Relaxed structures from a DFT study of C on Mo's site in MoS2 (P63/mmc)

They can include metastable forms and reference structures, such as a clean host or a free molecule. Learned potentials proposed many of the starting structures, and made any amorphous part.

A periodic cell (CMo17S36, charge -4), relaxed in r2SCAN+rVV10 with forces of up to 0.16 eV/Å left:
54
Lattice="9.5196 0 0 4.7598 8.2442 0 0 0 12.4361" pbc="T T T"
S 4.785 0.907 1.598
S 1.511 0.959 1.596
S 8.049 0.966 1.598
S 9.532 3.546 1.593
S 3.195 3.656 1.625
S 6.365 3.66 1.623
S 4.781 6.41 1.631
S 7.955 6.405 1.611
S 11.122 6.41 1.594
C 9.542 1.827 1.866
Mo 3.204 1.815 3.185
Mo 6.344 1.825 3.182
Mo 4.782 4.575 3.172
Mo 7.952 4.581 3.182
Mo 11.12 4.586 3.181
Mo 6.382 7.316 3.184
Mo 9.539 7.319 3.166
Mo 12.693 7.305 3.181
S 1.595 0.909 4.669
S 4.784 0.901 4.739
S 7.964 0.912 4.677
S 9.536 3.642 4.668
S 3.178 3.651 4.717
S 6.381 3.656 4.716
S 4.783 6.423 4.716
S 7.964 6.409 4.723
S 11.118 6.41 4.735
S 3.171 1.833 7.768
S 6.345 1.829 7.773
S 9.521 1.835 7.776
S 4.761 4.587 7.773
S 7.93 4.572 7.76
S 11.108 4.579 7.773
S 6.349 7.327 7.776
S 9.515 7.331 7.779
S 12.693 7.331 7.774
Mo 1.601 0.919 9.328
Mo 4.752 0.935 9.333
Mo 7.937 0.921 9.327
Mo 3.188 3.664 9.334
Mo 6.349 3.67 9.331
Mo 9.512 3.675 9.329
Mo 4.766 6.42 9.336
Mo 7.927 6.389 9.333
Mo 11.111 6.414 9.329
S 3.17 1.834 10.891
S 6.347 1.833 10.884
S 9.52 1.832 10.876
S 4.762 4.585 10.891
S 7.931 4.569 10.898
S 11.107 4.578 10.883
S 6.349 7.329 10.888
S 9.515 7.325 10.886
S 12.691 7.333 10.886

A periodic cell (CMo17S36, charge -3, atomic moments summing to 0.7 μB), relaxed in r2SCAN+rVV10 with forces of up to 0.17 eV/Å left:
54
Lattice="9.5196 0 0 4.7598 8.2442 0 0 0 12.4361" pbc="T T T"
S 4.784 0.909 1.603
S 1.512 0.955 1.621
S 8.044 0.962 1.621
S 9.531 3.551 1.619
S 3.198 3.662 1.636
S 6.361 3.666 1.633
S 4.784 6.405 1.64
S 7.955 6.405 1.615
S 11.123 6.408 1.601
C 9.539 1.827 1.884
Mo 3.206 1.816 3.189
Mo 6.339 1.826 3.183
Mo 4.78 4.575 3.179
Mo 7.948 4.587 3.188
Mo 11.121 4.587 3.188
Mo 6.386 7.309 3.19
Mo 9.538 7.318 3.168
Mo 12.691 7.297 3.184
S 1.599 0.906 4.677
S 4.784 0.9 4.74
S 7.971 0.915 4.675
S 9.534 3.642 4.673
S 3.178 3.652 4.723
S 6.38 3.656 4.721
S 4.784 6.423 4.72
S 7.969 6.412 4.731
S 11.117 6.411 4.74
S 3.172 1.831 7.759
S 6.346 1.829 7.758
S 9.518 1.835 7.762
S 4.759 4.583 7.765
S 7.934 4.576 7.757
S 11.104 4.58 7.76
S 6.347 7.327 7.764
S 9.52 7.329 7.767
S 12.69 7.334 7.762
Mo 1.594 0.921 9.319
Mo 4.762 0.925 9.325
Mo 7.934 0.924 9.32
Mo 3.177 3.667 9.326
Mo 6.351 3.666 9.324
Mo 9.52 3.671 9.322
Mo 4.761 6.418 9.326
Mo 7.935 6.406 9.324
Mo 11.112 6.412 9.325
S 3.17 1.832 10.882
S 6.346 1.832 10.883
S 9.52 1.832 10.875
S 4.76 4.581 10.883
S 7.932 4.575 10.884
S 11.105 4.577 10.882
S 6.347 7.329 10.879
S 9.519 7.325 10.881
S 12.692 7.334 10.88

A periodic cell (CMo17S36), relaxed in r2SCAN+rVV10 with forces of up to 0.17 eV/Å left:
54
Lattice="9.5196 0 0 4.7598 8.2442 0 0 0 12.4361" pbc="T T T"
S 4.775 6.467 1.437
S 1.671 0.904 1.459
S 4.767 0.926 1.463
S 7.868 0.909 1.467
S 3.142 3.685 1.486
S 6.378 3.705 1.485
S 7.99 6.329 1.509
S 11.058 6.322 1.51
S 9.536 2.877 2.273
Mo 3.231 1.876 3.026
Mo 6.288 1.895 3.028
Mo 4.751 4.634 3.017
Mo 9.522 7.33 3.04
Mo 6.389 7.375 2.958
Mo 12.641 7.365 2.957
Mo 7.899 4.54 3.134
Mo 11.134 4.54 3.13
C 9.52 2.057 3.938
S 1.476 1.073 4.488
S 8.048 1.083 4.479
S 4.769 6.524 4.498
S 4.768 0.922 4.615
S 3.233 3.7 4.612
S 6.284 3.712 4.614
S 7.904 6.473 4.599
S 11.133 6.468 4.599
S 9.505 3.673 4.82
S 3.174 1.825 7.776
S 6.346 1.825 7.775
S 9.519 1.822 7.779
S 4.759 4.58 7.777
S 7.927 4.581 7.776
S 11.112 4.579 7.776
S 6.344 7.324 7.778
S 9.52 7.324 7.777
S 12.694 7.325 7.777
Mo 1.591 0.915 9.334
Mo 4.764 0.914 9.334
Mo 7.935 0.915 9.334
Mo 3.177 3.662 9.331
Mo 6.35 3.663 9.33
Mo 9.523 3.663 9.321
Mo 4.763 6.415 9.336
Mo 7.936 6.412 9.333
Mo 11.11 6.411 9.332
S 3.173 1.828 10.886
S 6.348 1.828 10.886
S 9.518 1.835 10.885
S 4.759 4.574 10.884
S 7.937 4.571 10.882
S 11.101 4.571 10.882
S 6.349 7.326 10.888
S 9.522 7.32 10.887
S 12.687 7.326 10.889

A periodic cell (CMo37S76, charge -3, atomic moments summing to 0.7 μB), relaxed in r2SCAN+rVV10:
114
Lattice="-11.1062 -8.2442 0 1.5866 -13.7404 0 -3.1732 -5.4962 12.4361" pbc="T T T"
S -8.007 -21.021 1.605
S -9.503 -18.435 1.604
S -6.335 -18.327 1.621
S -7.928 -15.593 1.599
S -4.747 -15.581 1.601
S -1.565 -15.565 1.604
S -9.504 -12.826 1.598
S -6.331 -12.83 1.585
S -3.138 -12.832 1.6
S 0.109 -12.778 1.604
S -11.092 -10.079 1.619
S -7.925 -10.064 1.599
S -4.741 -10.084 1.599
S -1.567 -10.084 1.62
S -6.345 -7.334 1.602
S -3.151 -7.337 1.598
S 0.024 -7.348 1.602
S -4.749 -4.59 1.599
S -1.571 -4.579 1.599
C -9.502 -20.159 1.88
Mo -6.34 -14.656 3.144
Mo -7.908 -11.908 3.143
Mo -4.743 -11.925 3.142
Mo -4.74 -6.427 3.149
Mo -1.564 -6.411 3.149
Mo -3.165 -3.667 3.149
Mo -6.315 -20.157 3.191
Mo -7.912 -17.397 3.19
Mo -4.747 -17.412 3.156
Mo -9.504 -14.657 3.157
Mo -3.16 -14.662 3.159
Mo 0.011 -14.673 3.192
Mo -11.091 -11.911 3.155
Mo -1.583 -11.913 3.19
Mo -9.498 -9.179 3.191
Mo -6.328 -9.167 3.157
Mo -3.154 -9.167 3.155
Mo 0.008 -9.154 3.192
S -7.922 -21.072 4.683
S -9.504 -18.34 4.677
S -6.341 -18.331 4.719
S -3.161 -18.332 4.706
S -11.087 -15.565 4.72
S -7.92 -15.566 4.72
S -4.755 -15.579 4.704
S -1.581 -15.582 4.721
S -9.498 -12.819 4.704
S -6.33 -12.83 4.699
S -3.165 -12.838 4.719
S 0.026 -12.825 4.677
S -11.091 -10.072 4.72
S -7.906 -10.086 4.72
S -4.738 -10.092 4.702
S -1.562 -10.088 4.72
S -6.32 -7.343 4.721
S -3.15 -7.335 4.705
S -1.574 -4.582 4.705
S -11.104 -22.892 7.769
S -6.35 -20.151 7.775
S -9.519 -20.149 7.776
S -11.103 -17.404 7.774
S -7.936 -17.404 7.774
S -4.762 -17.401 7.777
S -1.585 -17.402 7.774
S -12.692 -14.657 7.779
S -9.519 -14.654 7.779
S -6.346 -14.654 7.781
S -3.173 -14.651 7.776
S -11.103 -11.906 7.777
S -7.933 -11.906 7.782
S -4.76 -11.904 7.781
S -1.583 -11.907 7.773
S -9.519 -9.153 7.774
S -6.347 -9.157 7.78
S -3.174 -9.158 7.779
S -4.761 -6.411 7.778
Mo -9.521 -23.813 9.334
Mo -11.107 -21.067 9.334
Mo -7.934 -21.067 9.335
Mo -12.692 -18.32 9.336
Mo -9.521 -18.318 9.335
Mo -6.348 -18.319 9.337
Mo -3.174 -18.319 9.332
Mo -11.106 -15.573 9.336
Mo -7.933 -15.573 9.336
Mo -4.759 -15.571 9.336
Mo -1.585 -15.568 9.329
Mo -12.691 -12.823 9.332
Mo -9.52 -12.823 9.339
Mo -6.346 -12.823 9.339
Mo -3.172 -12.822 9.335
Mo -7.936 -10.073 9.337
Mo -4.76 -10.074 9.339
Mo -6.348 -7.325 9.337
Mo -3.174 -7.326 9.337
S -11.107 -22.899 10.891
S -7.935 -22.898 10.894
S -12.692 -20.15 10.894
S -9.52 -20.151 10.893
S -6.348 -20.149 10.894
S -11.107 -17.403 10.894
S -7.934 -17.403 10.893
S -4.758 -17.403 10.892
S -1.586 -17.4 10.883
S -12.693 -14.652 10.893
S -9.52 -14.656 10.895
S -6.345 -14.656 10.895
S -3.169 -14.655 10.891
S -11.109 -11.905 10.893
S -7.934 -11.905 10.895
S -4.758 -11.907 10.895
S -6.348 -9.156 10.894
S -3.172 -9.157 10.895
S -4.76 -6.407 10.893

A periodic cell (CMo17S36, charge -3, net moment 1 μB), relaxed in HSE06 with forces of up to 0.15 eV/Å left:
54
Lattice="9.5196 0 0 4.7598 8.2442 0 0 0 12.4361" pbc="T T T"
S 4.783 0.909 1.621
S 1.509 0.957 1.638
S 8.046 0.963 1.635
S 9.532 3.549 1.636
S 6.359 3.666 1.649
S 7.951 6.404 1.639
S 11.124 6.407 1.623
S 3.193 3.659 1.651
S 4.783 6.399 1.653
C 9.539 1.827 1.895
Mo 3.206 1.818 3.189
Mo 6.342 1.83 3.182
Mo 4.773 4.57 3.177
Mo 7.942 4.58 3.187
Mo 11.124 4.585 3.189
Mo 6.373 7.306 3.188
Mo 9.539 7.32 3.168
Mo 12.7 7.297 3.183
S 1.606 0.901 4.667
S 4.785 0.902 4.72
S 7.968 0.914 4.654
S 3.174 3.649 4.705
S 6.378 3.655 4.702
S 9.533 3.651 4.665
S 4.782 6.418 4.701
S 7.966 6.411 4.706
S 11.12 6.412 4.718
S 3.174 1.832 7.78
S 6.347 1.831 7.781
S 9.519 1.835 7.782
S 4.76 4.583 7.786
S 7.936 4.58 7.78
S 11.105 4.582 7.78
S 6.348 7.329 7.783
S 9.522 7.329 7.786
S 12.692 7.334 7.782
Mo 1.593 0.919 9.319
Mo 4.763 0.922 9.325
Mo 7.934 0.922 9.321
Mo 3.175 3.666 9.325
Mo 6.351 3.667 9.325
Mo 9.522 3.67 9.322
Mo 4.762 6.418 9.325
Mo 7.937 6.412 9.324
Mo 11.112 6.415 9.325
S 3.172 1.832 10.862
S 6.348 1.833 10.863
S 9.521 1.833 10.856
S 4.76 4.581 10.862
S 7.934 4.579 10.862
S 11.106 4.579 10.862
S 6.348 7.33 10.86
S 9.521 7.327 10.863
S 12.694 7.333 10.862

A periodic cell (CMo17S36, charge +2), relaxed in HSE06:
54
Lattice="9.5196 0 0 4.7598 8.2442 0 0 0 12.4361" pbc="T T T"
S 4.775 6.451 1.442
S 1.681 0.885 1.46
S 4.766 0.9 1.465
S 7.858 0.901 1.479
S 3.12 3.685 1.496
S 6.387 3.7 1.497
S 7.989 6.347 1.505
S 11.065 6.327 1.521
S 9.533 2.89 2.294
Mo 12.657 7.359 2.946
Mo 3.226 1.853 2.988
Mo 6.294 1.868 3
Mo 4.759 4.615 2.995
Mo 9.522 7.316 3.041
Mo 6.37 7.361 2.955
Mo 7.902 4.6 3.121
Mo 11.119 4.562 3.12
C 9.513 2.085 3.937
S 1.468 1.087 4.465
S 8.052 1.082 4.463
S 4.768 6.498 4.478
S 4.769 0.917 4.573
S 3.222 3.693 4.565
S 6.303 3.704 4.569
S 7.89 6.495 4.595
S 11.145 6.468 4.58
S 9.497 3.707 4.803
S 3.176 1.824 7.811
S 6.346 1.825 7.813
S 9.52 1.825 7.814
S 4.764 4.577 7.813
S 7.928 4.577 7.813
S 11.11 4.576 7.812
S 6.344 7.323 7.814
S 9.52 7.325 7.812
S 12.697 7.325 7.813
Mo 1.593 0.917 9.346
Mo 4.765 0.916 9.347
Mo 7.938 0.918 9.344
Mo 3.18 3.662 9.342
Mo 6.353 3.663 9.344
Mo 9.524 3.665 9.339
Mo 4.766 6.414 9.348
Mo 7.938 6.412 9.343
Mo 11.112 6.414 9.342
S 3.172 1.827 10.871
S 6.347 1.827 10.873
S 9.518 1.831 10.87
S 4.758 4.574 10.868
S 7.934 4.575 10.868
S 11.106 4.575 10.864
S 6.35 7.326 10.871
S 9.519 7.32 10.869
S 12.69 7.326 10.869

A periodic cell (CMo17S36, net moment 2 μB), relaxed in HSE06 with forces of up to 0.11 eV/Å left:
54
Lattice="9.5196 0 0 4.7598 8.2442 0 0 0 12.4361" pbc="T T T"
S 1.603 0.874 1.365
S 4.826 0.907 1.568
S 6.394 3.64 1.646
S 3.197 3.691 1.589
S 7.984 6.33 1.565
S 4.74 6.367 1.603
S 11.11 6.408 1.592
S 8.149 0.938 1.745
S 9.589 3.44 1.732
C 9.753 1.671 2.278
Mo 3.173 1.835 3.027
Mo 6.36 7.289 3.03
Mo 4.775 4.551 3.146
Mo 9.516 7.322 3.119
Mo 6.344 1.812 3.182
Mo 7.952 4.562 3.189
Mo 11.133 4.598 3.164
Mo 12.672 7.264 3.186
S 0.982 1.262 3.924
S 4.681 0.912 4.637
S 7.86 0.834 4.71
S 3.159 3.607 4.655
S 6.368 3.653 4.7
S 9.532 3.753 4.709
S 4.809 6.418 4.659
S 11.072 6.407 4.701
S 7.901 6.476 4.651
S 3.17 1.833 7.77
S 6.345 1.834 7.766
S 9.524 1.831 7.766
S 4.759 4.583 7.769
S 7.934 4.584 7.766
S 11.107 4.582 7.767
S 6.346 7.335 7.77
S 9.518 7.333 7.768
S 12.693 7.33 7.766
Mo 1.59 0.922 9.309
Mo 4.764 0.922 9.302
Mo 7.936 0.921 9.298
Mo 3.176 3.671 9.302
Mo 6.351 3.67 9.301
Mo 9.524 3.67 9.298
Mo 4.762 6.418 9.302
Mo 7.937 6.417 9.302
Mo 11.11 6.418 9.301
S 3.178 1.838 10.836
S 6.35 1.834 10.836
S 9.515 1.836 10.832
S 4.761 4.582 10.836
S 7.935 4.58 10.835
S 11.104 4.584 10.836
S 6.347 7.325 10.835
S 9.521 7.33 10.836
S 12.691 7.332 10.836

A periodic cell (CMo17S36), relaxed in HSE06 with forces of up to 0.23 eV/Å left:
54
Lattice="9.5196 0 0 4.7598 8.2442 0 0 0 12.4361" pbc="T T T"
S 1.565 0.896 1.368
S 4.806 0.903 1.586
S 3.23 3.7 1.576
S 4.757 6.326 1.579
S 7.962 6.347 1.584
S 11.108 6.41 1.582
S 8.135 0.92 1.725
S 9.601 3.466 1.713
S 6.446 3.606 1.692
C 9.712 1.702 2.256
Mo 3.144 1.871 3.034
Mo 6.293 7.303 3.036
Mo 11.172 4.595 3.14
Mo 9.507 7.32 3.128
Mo 6.335 1.752 3.213
Mo 4.801 4.534 3.153
Mo 7.989 4.592 3.212
Mo 12.709 7.23 3.153
S 0.93 1.304 3.905
S 4.639 0.912 4.64
S 7.884 6.495 4.646
S 7.87 0.829 4.68
S 3.173 3.623 4.66
S 6.399 3.64 4.715
S 9.541 3.76 4.693
S 4.808 6.402 4.667
S 11.098 6.398 4.69
S 3.169 1.833 7.773
S 6.346 1.829 7.766
S 9.525 1.831 7.769
S 4.759 4.582 7.771
S 7.936 4.584 7.767
S 11.108 4.582 7.769
S 6.346 7.336 7.772
S 9.519 7.334 7.768
S 12.694 7.33 7.768
Mo 1.59 0.922 9.312
Mo 4.764 0.922 9.303
Mo 7.937 0.92 9.3
Mo 3.177 3.67 9.305
Mo 6.353 3.667 9.3
Mo 9.525 3.67 9.3
Mo 4.764 6.418 9.304
Mo 7.938 6.417 9.302
Mo 11.11 6.419 9.301
S 3.178 1.837 10.839
S 6.349 1.834 10.837
S 9.515 1.836 10.834
S 4.764 4.58 10.837
S 7.934 4.58 10.835
S 11.105 4.584 10.838
S 6.348 7.324 10.838
S 9.521 7.33 10.838
S 12.692 7.332 10.837

A periodic cell (CMo17S36, charge +1, net moment 1 μB), relaxed in DD-RSH-CAM:
54
Lattice="9.5196 0 0 4.7598 8.2442 0 0 0 12.4361" pbc="T T T"
S 4.776 6.452 1.449
S 1.67 0.892 1.468
S 4.761 0.901 1.467
S 7.862 0.901 1.475
S 3.127 3.682 1.506
S 6.386 3.701 1.508
S 11.067 6.333 1.53
S 7.985 6.35 1.516
S 9.532 2.895 2.296
Mo 3.221 1.85 3.004
Mo 6.291 1.861 3.001
Mo 4.75 4.619 3.005
Mo 9.523 7.328 3.043
Mo 6.367 7.368 2.961
Mo 12.665 7.356 2.958
Mo 7.918 4.591 3.132
Mo 11.121 4.565 3.131
C 9.514 2.085 3.941
S 1.463 1.08 4.471
S 8.053 1.082 4.462
S 4.77 6.494 4.488
S 4.766 0.918 4.584
S 3.223 3.688 4.574
S 6.299 3.691 4.567
S 7.895 6.495 4.593
S 11.145 6.477 4.583
S 9.504 3.701 4.812
S 3.175 1.824 7.803
S 6.346 1.825 7.803
S 9.52 1.824 7.804
S 4.761 4.578 7.804
S 7.928 4.58 7.803
S 11.112 4.577 7.801
S 6.345 7.324 7.806
S 9.52 7.324 7.804
S 12.696 7.325 7.804
Mo 1.592 0.917 9.338
Mo 4.766 0.915 9.341
Mo 7.937 0.917 9.338
Mo 3.178 3.662 9.336
Mo 6.352 3.663 9.335
Mo 9.524 3.664 9.328
Mo 4.765 6.414 9.341
Mo 7.938 6.412 9.338
Mo 11.112 6.412 9.335
S 3.171 1.827 10.869
S 6.349 1.828 10.869
S 9.519 1.835 10.866
S 4.759 4.574 10.865
S 7.937 4.572 10.864
S 11.104 4.573 10.864
S 6.349 7.328 10.868
S 9.522 7.319 10.867
S 12.688 7.327 10.868

A periodic cell (CMo17S36), relaxed in DD-RSH-CAM:
54
Lattice="9.5196 0 0 4.7598 8.2442 0 0 0 12.4361" pbc="T T T"
S 1.567 0.89 1.374
S 4.807 0.903 1.597
S 3.229 3.694 1.58
S 4.763 6.318 1.58
S 7.958 6.349 1.597
S 11.107 6.411 1.582
S 8.133 0.919 1.718
S 9.596 3.479 1.703
S 6.446 3.605 1.694
C 9.704 1.709 2.244
Mo 3.138 1.87 3.041
Mo 6.279 7.309 3.04
Mo 11.17 4.596 3.143
Mo 12.719 7.229 3.144
Mo 9.511 7.319 3.135
Mo 6.345 1.755 3.217
Mo 4.803 4.529 3.156
Mo 7.99 4.581 3.214
S 0.903 1.322 3.893
S 4.643 0.913 4.64
S 7.879 6.492 4.644
S 7.886 0.84 4.681
S 3.168 3.623 4.664
S 6.401 3.64 4.72
S 9.553 3.743 4.69
S 4.804 6.401 4.67
S 11.11 6.405 4.689
S 3.169 1.832 7.772
S 6.346 1.828 7.766
S 9.526 1.83 7.769
S 4.759 4.582 7.771
S 7.937 4.583 7.767
S 11.107 4.581 7.768
S 6.346 7.335 7.772
S 9.518 7.334 7.768
S 12.695 7.331 7.768
Mo 1.591 0.922 9.311
Mo 4.764 0.922 9.303
Mo 7.938 0.92 9.3
Mo 3.177 3.67 9.303
Mo 6.353 3.667 9.298
Mo 9.525 3.67 9.3
Mo 4.764 6.418 9.303
Mo 7.938 6.417 9.301
Mo 11.111 6.419 9.3
S 3.178 1.837 10.838
S 6.349 1.834 10.836
S 9.516 1.836 10.834
S 4.764 4.579 10.835
S 7.933 4.58 10.834
S 11.105 4.584 10.836
S 6.349 7.324 10.837
S 9.521 7.33 10.836
S 12.692 7.331 10.836

A periodic cell (CMo17S36, charge -1, net moment 1 μB), relaxed in DD-RSH-CAM:
54
Lattice="9.5196 0 0 4.7598 8.2442 0 0 0 12.4361" pbc="T T T"
S 9.524 3.659 1.422
S 4.787 0.916 1.624
S 3.244 3.674 1.618
S 6.31 3.682 1.617
S 7.923 6.467 1.616
S 11.15 6.461 1.612
S 4.787 6.491 1.705
S 1.465 1.074 1.789
S 8.09 1.081 1.802
C 9.535 2.085 2.342
Mo 11.139 4.549 3.066
Mo 7.927 4.55 3.064
Mo 3.242 1.861 3.19
Mo 6.308 1.876 3.195
Mo 4.771 4.616 3.177
Mo 6.402 7.345 3.237
Mo 9.538 7.316 3.159
Mo 12.67 7.334 3.233
S 9.547 2.955 3.99
S 4.781 0.903 4.722
S 3.156 3.681 4.691
S 6.396 3.7 4.695
S 8.013 6.32 4.677
S 11.075 6.322 4.679
S 4.789 6.445 4.736
S 1.715 0.864 4.757
S 7.845 0.867 4.758
S 3.175 1.83 7.792
S 6.347 1.83 7.791
S 9.52 1.832 7.79
S 4.76 4.576 7.796
S 7.936 4.573 7.798
S 11.104 4.573 7.796
S 6.349 7.323 7.791
S 9.52 7.323 7.793
S 12.691 7.325 7.79
Mo 1.591 0.915 9.324
Mo 4.764 0.916 9.328
Mo 7.936 0.915 9.324
Mo 3.177 3.662 9.331
Mo 6.35 3.663 9.331
Mo 9.524 3.662 9.336
Mo 4.763 6.414 9.329
Mo 7.937 6.412 9.329
Mo 11.111 6.412 9.328
S 3.173 1.824 10.864
S 6.347 1.825 10.864
S 9.52 1.821 10.86
S 4.76 4.578 10.865
S 7.93 4.578 10.864
S 11.111 4.578 10.864
S 6.345 7.327 10.863
S 9.521 7.325 10.863
S 12.693 7.327 10.863

A periodic cell (CMo17S36, charge -2), relaxed in DD-RSH-CAM with forces of up to 0.11 eV/Å left:
54
Lattice="9.5196 0 0 4.7598 8.2442 0 0 0 12.4361" pbc="T T T"
S 9.529 3.669 1.434
S 4.788 0.92 1.632
S 3.229 3.658 1.623
S 6.326 3.664 1.623
S 7.921 6.473 1.613
S 11.154 6.464 1.596
S 4.786 6.457 1.667
S 1.436 1.069 1.834
S 8.115 1.077 1.847
C 9.535 2.119 2.389
Mo 7.94 4.576 3.062
Mo 11.128 4.572 3.066
Mo 3.233 1.847 3.202
Mo 6.314 1.862 3.211
Mo 4.773 4.601 3.164
Mo 6.377 7.328 3.223
Mo 9.54 7.318 3.153
Mo 12.697 7.314 3.215
S 9.541 3.022 4.028
S 4.781 0.893 4.722
S 3.156 3.683 4.683
S 6.4 3.703 4.688
S 8.008 6.334 4.675
S 11.086 6.344 4.684
S 4.783 6.429 4.716
S 1.725 0.857 4.786
S 7.827 0.855 4.794
S 3.174 1.829 7.782
S 6.348 1.83 7.782
S 9.52 1.831 7.781
S 4.761 4.575 7.789
S 7.935 4.573 7.791
S 11.104 4.573 7.789
S 6.348 7.322 7.784
S 9.519 7.322 7.785
S 12.693 7.325 7.781
Mo 1.592 0.914 9.316
Mo 4.764 0.915 9.32
Mo 7.936 0.915 9.316
Mo 3.177 3.661 9.325
Mo 6.349 3.661 9.327
Mo 9.523 3.661 9.33
Mo 4.763 6.413 9.326
Mo 7.936 6.412 9.325
Mo 11.111 6.413 9.322
S 3.173 1.823 10.859
S 6.347 1.822 10.86
S 9.521 1.82 10.855
S 4.76 4.577 10.862
S 7.93 4.577 10.86
S 11.111 4.578 10.859
S 6.346 7.328 10.859
S 9.522 7.326 10.859
S 12.693 7.329 10.859

A periodic cell (CMo17S36, charge -3, net moment 1 μB), relaxed in DD-RSH-CAM with forces of up to 0.17 eV/Å left:
54
Lattice="9.5196 0 0 4.7598 8.2442 0 0 0 12.4361" pbc="T T T"
S 4.783 0.909 1.621
S 1.509 0.957 1.637
S 8.046 0.963 1.634
S 9.532 3.55 1.636
S 6.359 3.665 1.65
S 7.951 6.404 1.64
S 11.123 6.407 1.623
S 3.193 3.658 1.653
S 4.783 6.4 1.655
C 9.539 1.827 1.895
Mo 3.205 1.816 3.189
Mo 6.343 1.828 3.182
Mo 4.774 4.57 3.176
Mo 7.944 4.58 3.187
Mo 11.122 4.585 3.189
Mo 6.374 7.308 3.188
Mo 9.538 7.319 3.168
Mo 12.698 7.299 3.183
S 1.605 0.902 4.667
S 4.786 0.902 4.719
S 7.969 0.914 4.655
S 3.174 3.649 4.704
S 6.378 3.655 4.7
S 9.533 3.65 4.665
S 4.782 6.419 4.7
S 7.966 6.411 4.705
S 11.119 6.412 4.717
S 3.174 1.832 7.78
S 6.347 1.831 7.78
S 9.519 1.835 7.782
S 4.76 4.583 7.786
S 7.936 4.579 7.779
S 11.104 4.582 7.78
S 6.348 7.329 7.783
S 9.521 7.329 7.786
S 12.692 7.334 7.782
Mo 1.594 0.92 9.319
Mo 4.763 0.923 9.325
Mo 7.934 0.923 9.321
Mo 3.175 3.667 9.325
Mo 6.351 3.667 9.325
Mo 9.522 3.671 9.322
Mo 4.762 6.418 9.326
Mo 7.937 6.41 9.324
Mo 11.112 6.415 9.325
S 3.172 1.832 10.861
S 6.348 1.833 10.863
S 9.521 1.833 10.856
S 4.76 4.581 10.862
S 7.934 4.578 10.863
S 11.106 4.579 10.862
S 6.348 7.33 10.86
S 9.521 7.327 10.862
S 12.693 7.333 10.862

A periodic cell (CMo17S36, charge +2), relaxed in DD-RSH-CAM:
54
Lattice="9.5196 0 0 4.7598 8.2442 0 0 0 12.4361" pbc="T T T"
S 4.776 6.45 1.442
S 1.681 0.885 1.456
S 4.767 0.9 1.464
S 7.859 0.903 1.477
S 3.12 3.684 1.496
S 6.388 3.701 1.497
S 7.988 6.348 1.506
S 11.066 6.327 1.522
S 9.534 2.891 2.294
Mo 12.66 7.359 2.947
Mo 3.225 1.852 2.988
Mo 6.295 1.869 3
Mo 4.758 4.614 2.995
Mo 9.521 7.316 3.041
Mo 6.366 7.361 2.956
Mo 7.902 4.599 3.122
Mo 11.119 4.562 3.12
C 9.514 2.085 3.937
S 1.469 1.087 4.466
S 8.052 1.082 4.462
S 4.768 6.496 4.48
S 4.769 0.917 4.574
S 3.221 3.693 4.565
S 6.303 3.704 4.57
S 7.889 6.496 4.595
S 11.145 6.469 4.579
S 9.497 3.708 4.802
S 3.176 1.824 7.812
S 6.345 1.825 7.814
S 9.52 1.825 7.815
S 4.764 4.577 7.814
S 7.928 4.577 7.814
S 11.11 4.576 7.812
S 6.344 7.323 7.814
S 9.52 7.325 7.813
S 12.696 7.325 7.813
Mo 1.593 0.917 9.346
Mo 4.765 0.916 9.347
Mo 7.938 0.918 9.344
Mo 3.181 3.662 9.342
Mo 6.353 3.663 9.344
Mo 9.524 3.665 9.339
Mo 4.767 6.414 9.348
Mo 7.938 6.412 9.343
Mo 11.112 6.414 9.342
S 3.172 1.827 10.87
S 6.347 1.827 10.872
S 9.517 1.831 10.869
S 4.758 4.574 10.867
S 7.934 4.575 10.868
S 11.106 4.575 10.864
S 6.35 7.326 10.871
S 9.518 7.32 10.868
S 12.69 7.326 10.868

A periodic cell (CMo17S36), relaxed in DD-RSH-CAM:
54
Lattice="9.5196 0 0 4.7598 8.2442 0 0 0 12.4361" pbc="T T T"
S 1.603 0.875 1.364
S 4.826 0.907 1.569
S 6.395 3.64 1.647
S 3.196 3.69 1.589
S 7.985 6.329 1.565
S 4.74 6.367 1.603
S 11.11 6.409 1.593
S 8.149 0.938 1.746
S 9.589 3.441 1.732
C 9.753 1.671 2.279
Mo 3.171 1.834 3.027
Mo 6.36 7.291 3.029
Mo 4.774 4.55 3.145
Mo 9.517 7.322 3.12
Mo 6.345 1.811 3.182
Mo 7.953 4.561 3.189
Mo 11.131 4.598 3.165
Mo 12.674 7.265 3.186
S 0.981 1.262 3.924
S 4.681 0.913 4.636
S 7.901 6.476 4.65
S 7.862 0.835 4.712
S 3.158 3.607 4.655
S 6.368 3.654 4.699
S 9.533 3.753 4.712
S 4.81 6.417 4.659
S 11.073 6.408 4.7
S 3.17 1.833 7.77
S 6.345 1.833 7.766
S 9.524 1.831 7.766
S 4.758 4.583 7.769
S 7.934 4.584 7.766
S 11.107 4.582 7.767
S 6.345 7.335 7.77
S 9.518 7.333 7.768
S 12.693 7.33 7.766
Mo 1.59 0.922 9.308
Mo 4.764 0.923 9.302
Mo 7.937 0.921 9.297
Mo 3.176 3.671 9.302
Mo 6.351 3.67 9.301
Mo 9.524 3.67 9.298
Mo 4.763 6.419 9.302
Mo 7.937 6.417 9.301
Mo 11.11 6.418 9.3
S 3.177 1.838 10.836
S 6.349 1.834 10.835
S 9.515 1.836 10.832
S 4.761 4.582 10.836
S 7.934 4.58 10.834
S 11.104 4.583 10.836
S 6.347 7.325 10.835
S 9.521 7.33 10.835
S 12.691 7.332 10.835
